DFT results

Q: What does r²SCAN give for NaAuS2O8 (space group P2_1/c, #14)?
A: The unit-cell edge length a is 4.712 Å, the lattice constant b is 8.400 Å and the c is 9.158 Å.
In the lab, it shows a = 4.691, b = 8.459 Å (single crystal, single-crystal structure determination in P21/n, on the paper's own axes).

Q: What does PET-OMAD-S+D3(BJ) (machine-learned potential) give for an ultrathin sheet of Sb2Te3 (space group P-3m1, #164) (3 layers)?
A: The energy of cleavage is 0.71 J/m².

Q: What does r2SCAN+SOC give for a Pt atom occupying a Nb lattice site (Pt_{Nb}) (site 2 of 2) in NbSe2 (space group P6_3/mmc, #194) (1 in 16) (remark: doubtful: the cells may differ in a second way, such as a distortion that only some of them made, so their differences needn't come from the stated change)?
A: The density of states within about 0.4 eV of the Fermi energy is 0.488 states/eV per atom.

Q: What does HSE03 give for B5P2AsBi2 (space group P1, #1)?
A: The m_h* (harmonic average over directions) is 0.350 m_e, the Voigt–Reuss–Hill shear modulus is 116.5 GPa, the Young's modulus E in the Hill approximation is 268.2 GPa, the highest zone-center phonon frequency of the computed cell is 758.9 1/cm, the isotropic Poisson ratio (VRH) is 0.151 and the polycrystalline P-wave velocity is 6.467 km/s.